In the lab, Au2O3 (Fdd2) shows a volume of 12.95 Å³/atom (diffraction).
Q: What does r2SCAN give for gold oxide (Au₂O₃) (P-1) (spin-restricted)?
A: The atomic volume is 13 Å^3/atom.

Task: estimate the r2SCAN+U result for gallium vanadium oxide (GaV₂O₄) (Cm).
Answer: atomic volume 10 Å^3/atom

Q: What does r2SCAN+rVV10 give for gold molybdenum telluride (Au₄MoTe₄) (P1)?
A: The atomic volume is 24 Å^3/atom.

Q: What does r2SCAN give for lanthanum bismuth oxide (La₆BiO₁₂) (R-3)?
A: The atomic volume is 17 Å^3/atom.

Task: estimate the LAK result for aluminum phosphide (AlP) (Pbam).
Answer: atomic volume 21 Å^3/atom

Task: estimate the r2SCAN result for Mn7Sn (Amm2).
Answer: atomic volume 16 Å^3/atom

Task: estimate the r2SCAN result for dysprosium magnesium sulfide (Dy₂MgS₄) (C2/m).
Answer: atomic volume 22 Å^3/atom

Task: estimate the r2SCAN+rVV10 result for AlTaWO7 (Pnna).
Answer: atomic volume 11 Å^3/atom

Q: What does r2SCAN give for zinc platinum oxide (ZnPtO₂) (Pbcm)?
A: The atomic volume is 12 Å^3/atom.

Task: estimate the r2SCAN result for strontium indium nitride (Sr₂In₃N₂) (C2/m).
Answer: atomic volume 21 Å^3/atom

Task: estimate the r2SCAN+U result for Cu2MnIn2V4O16 (C2/m).
Answer: atomic volume 12 Å^3/atom

Q: What does r2SCAN give for molybdenum silicide (Mo₅Si₂) (P1)?
A: The atomic volume is 15 Å^3/atom.